Calculated properties

When paraelectric antimony sulphoiodide (Pnma) is calculated with BLYP (remark: it relaxed far from the starting structure), the energy of formation is -0.3 eV/atom. Experimentally, SbSI (phase not stated) has a formation enthalpy of -25.4 kcal/mol, or -0.367 eV/atom (vapour pressure measurement). We ran HSEsol on calcite-type iron(III) borate (remark: the highest polar mode's) and found that its TO phonon at Γ is 1243 cm⁻¹. When zinc-blende silver monoiodide is calculated with r²SCAN, the volume is 36 Å³/atom. In experiments on AgI (F-43m), the volume is 34.31 Å³/atom (diffraction). When sulvanite-type copper niobium sulfide is calculated with optB86b-vdW, the calculated band gap is 1.6 eV. When LaFe₄Sb₁₂ (Im3̄) is calculated with r²SCAN0 (remark: in its own antiferromagnetic order), the net moment is 0.0 μB/atom. When spinel MnV₂O₄ is calculated with optB88-vdW, the isotropic shear modulus is 32.3 GPa, the isotropic Young's modulus is 91.3 GPa, the isotropic Poisson's ratio is 0.413, the elastic constant C11 is 204 GPa, the elastic constant C12 is 161 GPa and the elastic constant C13 is 161 GPa. When CsAg₅Te₃ (P4₂/mnm) is calculated with HSEsol, the calculated least direct gap is 0.53 eV. When molybdenum(V) fluoride (C2/m) is calculated with HSE (remark: it relaxed far from the starting structure), the volume is 19 Å³/atom. Measurements on it find a volume of 14.65 Å³/atom (diffraction). We ran RPBE on trippkeite copper(II) metaarsenite (remark: it relaxed far from the starting structure) and found that its lattice constant a is 10.594 Å and its lattice constant c is 5.717 Å. When CuAs2O4 (P42/mbc) is measured, a = 8.59, c = 5.57 Å (trippkeite, single crystal, X-ray diffraction). When tetrapotassium hexaniobate (Pna2₁) is calculated with r²SCAN, the volume is 16 Å³/atom. In the lab, K4Nb6O17 (Pna21) shows a volume of 15.55 Å³/atom (diffraction). When wolframite-type MgWO4 (P2/c) (on the r2SCAN structure) is calculated with DD-r²SCANH with spin-orbit coupling, the calculated least direct gap is 5.93 eV. In experiments on it, the optical gap is 4.17 eV (at an unstated temperature, by ultraviolet–visible spectroscopy, on a sample made by solid-state reaction). When dicalcium cuprate (Immm) is calculated with vdW-DF3-opt2, the bulk modulus is 121 GPa. When Heusler Ni2HfAl (Fm-3m) is calculated with BLYP, the lattice constant a is 6.166 Å. Experimentally, it has a = 6.081 Å (Cu2MnAl type). We ran LDA on fcc copper and found that its longitudinal speed of sound is 5.33 km/s, its transverse speed of sound is 2.58 km/s and its Debye temperature is 382 K. In experiments on it, the longitudinal speed of sound is 4760 m/s (fcc), the transverse speed of sound is 2.27 km/s (298 K) and the Debye temperature is 330 K (single crystal, from elastic constants, from literature single-crystal elastic constants). We ran AM05 on LaAl (Cmcm) and found that its energy of formation is -0.4 eV/atom. When spinel CdCr2O4 (Fd-3m) is calculated with vdW-DF-cx, the energy of formation is -1.8 eV/atom. When dithorium trisulfide (Pnma) is calculated with r²SCAN, the volume is 24 Å³/atom. Measurements on Th2S3 (Pnma) find a volume of 23.61 Å³/atom (diffraction). We ran GGA-PBE on cubic calcium titanium trioxide and found that its volume is 12 Å³/atom. In experiments on CaTiO3 (Pnma), the volume is 11.18 Å³/atom (diffraction). When Ca12Al14O33 (I-4) (on the r2SCAN structure) is calculated with HSE, the calculated least direct gap is 3.17 eV. In experiments on Ca12Al14O33 (I-43d), the optical gap is 5.0 eV (approximate value, undoped insulating). We ran vdW-DF2 on lawsonite (CaAl₂Si₂O₇(OH)₂·H₂O) (Cmcm) and found that its lattice constant a is 5.950 Å, its lattice constant b is 8.992 Å and its lattice constant c is 13.384 Å. When CaAl2Si2O7(OH)2·H2O (Cmcm) is measured, a = 5.847, b = 8.79, c = 13.128 Å (295 K, diffraction, on the paper's own axes). When epsilon-tellurium(IV) iodide is calculated with rev-vdW-DF2, the lattice constant a is 16.862 Å and the lattice constant c is 11.734 Å. Experiment gives TeI4 (I41/amd) a = 16.12, c = 11.2 Å (tetragonal, X-ray diffraction). We ran r²SCAN on lithium strontium hexafluoroaluminate (LiSAF) and found that its elastic constant C33 is 105 GPa, its elastic constant C44 is 45.8 GPa and its elastic constant C66 is 32.7 GPa. We ran r²SCAN+rVV10 on Pb2MnO4 (P-421c) and found that its cohesive energy is 4.67 eV per atom. We ran HSEsol on TaNi₃ (P2₁/m) and found that its energy of formation is -0.3 eV/atom.